Simulation summary

Crystal  Space group  System  Theory  Result  experimental value
Ti$_3$SnC$_4$  P$\bar{4}$3m  -  LDA  ρ$_{calc}$ 4.850 g cm⁻³; average nearest-neighbor distance ⟨d$_{NN}$⟩ 2.037 Å; unit-cell edge length a 4.737 Å; mean distance d$_{avg}$ of the 4 nearest atoms from the Sn site 2.149 Å  -
Cd$_3$CoSe$_2$S$_2$  Amm2  AFM, alternating (100) planes  PBE  magnetic moment per atom 0.0 Bohr magnetons per atom  -
Sc2AlN3  P-3m1  +1.6% uniaxial strain along [0001]  r2SCAN  cell volume per atom 11 Å^3/atom  -
NbW$_2$MoS$_8$  P3m1  ε$_{biax}$ = +1.6% in the (0001) plane  PBE+D3(BJ)  ε$_{zz}$ (z normal to the (0001) plane) -0.459 %  -
ZrSiC$_2$  P6$_3$mc  -  PET-OMAD-S (machine-learned potential)  formation enthalpy 0.0 eV/atom  -
tetragonal magnesium hydride  -  at p = 16 GPa  vdW-DF-C09  cell volume per atom 8 Å^3/atom  MgH2 (P42/mnm) at ambient pressure: volume 10.27 Å³/atom (diffraction)
ordered Ge$_{0.5}$Si$_{0.5}$O$_2$  C2  ε$_{biax}$ = +0.75% in the (001) plane  PET-MAD-S 1.6 (machine-learned potential)  cell volume per atom 16 Å^3/atom  -
Zr$_2$CN  R$\bar{3}$m  -  PBE  cell volume per atom 13 Å^3/atom  -
Li$_2$Sn$_2$C$_3$  R3m  -  PBEsol  calculated VBM–CBM gap 0.0 eV  -
Li$_5$Sb  R32  ε$_{biax}$ = +1.6% in the (0001) plane  PBE  near-Fermi-level density of states (DOS, window half-width ≈ 0.2 eV) 0.408 states/eV per atom; strain energy per atom 1.522 meV per atom; mean biaxial stress (tension positive) 0.848 GPa  -
ordered Sn$_{0.25}$Si$_{0.75}$  Pmn2$_1$  -  PBE0@PBE  calculated VBM–CBM gap 1.4 eV  -
alpha-B  R-3m  +3.6% shear strain between [1-100] and [0001]  PBEsol  electron band mass 0.67 m₀  unstrained B (β-rhombohedral, R-3m): electron mass 4.5 m_e